{"compound": "monazite-type EuPO4", "experimental value": "shear modulus = 62 GPa (polycrystal), Young's modulus = 162 GPa (monazite)", "method": "r2SCAN+D3", "isotropic shear modulus [GPa]": 62.0, "isotropic Young's modulus [GPa]": 159, "isotropic Poisson's ratio": 0.282, "elastic constant C11 [GPa]": 254, "elastic constant C12 [GPa]": 65.5, "elastic constant C13 [GPa]": 70.7}
{"compound": "C15 ZrCr2", "method": "r2SCAN+D3", "isotropic shear modulus [GPa]": 59.0, "isotropic Young's modulus [GPa]": 139, "isotropic Poisson's ratio": 0.181}